Simulation summary

Crystal  Symmetry  System  Method  Volume [Å³/atom]  expt.
fcc palladium  -  +2.25% (001) biaxial strain  PBEsol  15  unstrained Pd (Fm-3m): volume 14.75 Å³/atom (diffraction)
Ti2CS  P6_3/mmc  +1% (0001) biaxial strain  PET-OMat-S (machine-learned potential)  13  unstrained Ti2CS (P63/mmc): volume 12.49 Å³/atom (diffraction)
ordered Ga0.5Al0.5N  P4/mmm  uniaxial strain ∥ [110]: -0.75%  revPBE+D3(BJ)  9  -
NbGa3  I4/mmm  +0.75% (001) biaxial strain  r²SCAN  16  unstrained NbGa3 (I4/mmm): volume 15.65 Å³/atom (293 K, diffraction)
rock-salt BaS  Fm-3m  -  PBE  33  volume 32.58 Å³/atom (diffraction)
antifluorite sodium telluride  -  -  PET-OMAD-S (machine-learned potential)  32  volume 32.42 Å³/atom (diffraction)
TiTaN  P3m1  -  r²SCAN  13  -
3R-calcium disilicide  R-3m  -  PBEsol  22  CaSi2 (P-3m1): volume 22.25 Å³/atom (diffraction)